Calculated properties

DFT-PBEsol gives trigonal RbLiWO4 (P31c) a V/N of 18.2 Å³ per atom.
DFT-r2SCAN gives ZnTi2O4 (Fd-3m) (+2% biaxial strain in the (111) plane, other dimensions held) a mean NN distance of 2.014 Å, a shortest bond length from O to its first coordination sphere of 1.992 Å and a longest O–neighbour distance in the first coordination sphere of 2.070 Å.
In experiments on unstrained Fe2CoGe (F-43m), the saturation moment per atom is 1.35 μB (polycrystal, 5 K, SQUID magnetometry at 5 T). DFT-r2SCAN predicts that cubic Fe2CoGe (F-43m) (-1% (110) biaxial strain) has a total magnetic moment per atom of 1.45 Bohr magnetons per atom.
DFT-PBEsol gives tetragonal UFeGa5 (P4/mmm) (uniaxially strained by +2% along [110]) an average Poisson strain of -0.490 %.
DFT-PBEsol gives monoclinic Mg3Ga2P4 (C2/c) (P = 6 GPa) a V/N of 18.0 Å³ per atom.
SevenNet-l3i5 (machine-learned potential) predicts that tetragonal CsSnTe2 (I4/mcm) has a formation energy per atom of -0.58 eV/atom.
DFT-HSE06 predicts that cubic TaNbWMo (P-43m) (remark: doubtful: it includes the strain energy of another functional's geometry) has an energy per atom referenced to the F-43m atomic arrangement of -3.509 meV atom⁻¹.
Measurements on unstrained Al4CO4 (Cmc21) find a volume of 12.46 Å³/atom (diffraction). DFT-PBEsol gives orthorhombic Al4CO4 (Cmc21) (uniaxially strained by +1% along [100]) a V/N of 12.5 Å³ per atom.